[PBE] LiNiAl2 [No. 225], on the lattice of LiIrAl2: net magnetization = 0.00 μ_B/atom
[r2SCAN] Rh3O4 [Fd-3m]: net magnetization = 0.00 μ_B/atom
[PBEsol] NiFe [Pm-3m]: net magnetization = 1.74 μ_B/atom [experiment: NiFe (alloy, Fm-3m): saturation moment per atom = 1.64 μB (magnetic induction)]
[PBE+U] FeO [No. 119], at 6 GPa: net magnetization = 0.00 μ_B/atom
[PBEsol] Heusler Ni2MnSn: net magnetization = 1.01 μ_B/atom [experiment: saturation moment per atom = 1.012 μB (saturation magnetisation)]
[PBE] C15 ZrFe2 [Fd-3m]: net magnetization = 0.95 μ_B/atom [experiment: saturation moment per atom = 1.047 μB (4.2 K, saturation magnetization)]
[PBEsol] Ta2RuFe [P4/mmm]: net magnetization = 0.34 μ_B/atom
[PBE+U] Mn5CrO8 [No. 1]: net magnetization = 0.07 μ_B/atom
[r2SCAN] Sr2FeO3F [P4/nmm], spins ferromagnetic: net magnetization = 0.67 μ_B/atom
[r2SCAN] Fe3Ni3Si2 [No. 47], +2% biaxial strain in the (100) plane: net magnetization = 1.00 μ_B/atom
[PBE+U] olivine NaMnPO4: net magnetization = 0.00 μ_B/atom
[PBEsol] La2MnAlS6 [P4/mmm] (remark: doubtful): net magnetization = 0.37 μ_B/atom
[r2SCAN] Ni2WSb [No. 225]: net magnetization = 0.37 μ_B/atom
[PBE] PtFeCo3Ni3 [No. 99], -1.5% biaxial strain in the (001) plane, other dimensions held: net magnetization = 1.24 μ_B/atom
[PBE] FePtPd2 [No. 225]: net magnetization = 0.98 μ_B/atom
[PBE] TiTa3Co8 [No. 115], on the lattice of TiMo3Co8: net magnetization = 0.18 μ_B/atom
[r2SCAN] fcc Co, +1% uniaxial strain along [111]: net magnetization = 1.89 μ_B/atom [experiment: unstrained Co (close-packed cubic, Fm-3m): saturation moment per atom = 1.7 μB]
[r2SCAN] CoAl3 [No. 187]: net magnetization = 0.16 μ_B/atom
[LDA] bcc Fe [Im-3m]: net magnetization = 2.11 μ_B/atom [experiment: saturation moment per atom = 2.2 μB (bulk)]
[PBE+U] KCr4F13 [No. 82]: net magnetization = 0.00 μ_B/atom
[BLYP] Sr2GeReO6 [No. 164] (remark: not the ground state): net magnetization = 0.27 μ_B/atom
[PBE+U] LiFeS2O8 [No. 4]: net magnetization = 0.00 μ_B/atom
[PBE] MoReS3Se [No. 156], +3.6% biaxial strain in the (0001) plane: net magnetization = 0.07 μ_B/atom
[PBE+U] YFeF6 [No. 84]: net magnetization = 0.62 μ_B/atom
[PBEsol] VGe3 [Pm-3n]: net magnetization = 0.38 μ_B/atom
[r2SCAN] B2 TmZn: net magnetization = 0.79 μ_B/atom
[LDA] MnCu3 [No. 221] (remark: not the ground state): net magnetization = 0.94 μ_B/atom
[PBEsol] B2 MnPd [Pm-3m] (remark: not the ground state): net magnetization = 2.23 μ_B/atom
[PBE] Ti2RuFeO6 [No. 146]: net magnetization = 0.40 μ_B/atom
[LDA] SnVSe4 [No. 7]: net magnetization = 0.17 μ_B/atom
[PBE+rVV10L] VTiO3 [No. 221], at 4 GPa: net magnetization = 0.60 μ_B/atom
[PBE] MnSnSe3 [No. 146], +1% uniaxial strain along [0001]: net magnetization = 0.70 μ_B/atom